{"compound": "SbTe₃", "space_group": "R3m", "method": "DFT-PBEsol", "average volume per atom [Å^3/atom]": 30.2}
{"compound": "AlScO3", "space_group": "P3m1", "method": "DFT-PBEsol", "average volume per atom [Å^3/atom]": 11.1, "observed": "AlScO3 (Pnma): volume = 9.30 Å³/atom (diffraction)"}
{"compound": "D022 ZrAl₃", "space_group": "I4/mmm", "method": "SevenNet-l3i5 (machine-learned potential)", "average volume per atom [Å^3/atom]": 17.7}
{"compound": "Bi₂Sr₂MgCu₂O₈", "space_group": "I4/mmm", "system": "at 4.5 gigapascals", "method": "PBE+D3", "average volume per atom [Å^3/atom]": 13.6}
{"compound": "Cu2InAlO4", "space_group": "P-3m1", "system": "-1.5% uniaxial strain along [0001]", "method": "MACE-MPA-0 (machine-learned potential)", "average volume per atom [Å^3/atom]": 12.2}
{"compound": "Ba₂FeNbO₆", "space_group": "P4/mmm", "system": "-1.6% (110) biaxial strain", "method": "CHGNet 0.3.0 (machine-learned potential)", "average volume per atom [Å^3/atom]": 13.7}
{"compound": "MgZnO₂", "space_group": "P4/mmm", "system": "+1.5% (001) biaxial strain", "method": "vdW-DF-cx", "average volume per atom [Å^3/atom]": 9.9}
{"compound": "GaAl₅P₂Sb₄", "space_group": "Cm", "system": "uniaxial strain ∥ [010]: +1.5%", "method": "PET-OMat-S (machine-learned potential)", "average volume per atom [Å^3/atom]": 27.0}
{"compound": "CoPt₂Ni₂Si₄", "space_group": "P3m1", "method": "RPBE", "average volume per atom [Å^3/atom]": 14.7}
{"compound": "Li2HfWO6", "space_group": "R3", "method": "DFT-PBE", "average volume per atom [Å^3/atom]": 10.9}
{"compound": "ZnWO₄", "space_group": "C2/c", "method": "rVV10", "average volume per atom [Å^3/atom]": 12.4, "observed": "ZnWO4 (P2/c): volume = 11.07 Å³/atom (293 K, diffraction)"}
{"compound": "fluorite HfH₂", "method": "MACE-MPA-0 (machine-learned potential)", "average volume per atom [Å^3/atom]": 8.8, "observed": "HfH2 (I4/mmm): volume = 8.79 Å³/atom (diffraction)"}
{"compound": "ScPbSbBr₂", "space_group": "P-6m2", "method": "rVV10", "average volume per atom [Å^3/atom]": 42.8}
{"compound": "alpha-cristobalite SiO2", "space_group": "P41212", "method": "DFT-PBEsol", "average volume per atom [Å^3/atom]": 12.9, "observed": "volume = 14.36 Å³/atom (301 K, diffraction)"}
{"compound": "Ta₃AlC₂", "space_group": "P6₃/mmc", "method": "DFT-r2SCAN", "average volume per atom [Å^3/atom]": 13.2, "observed": "volume = 13.32 Å³/atom (293 K, diffraction)"}
{"compound": "LiWO3", "space_group": "Pm-3m", "method": "MACE-MPA-0 (machine-learned potential)", "average volume per atom [Å^3/atom]": 12.3}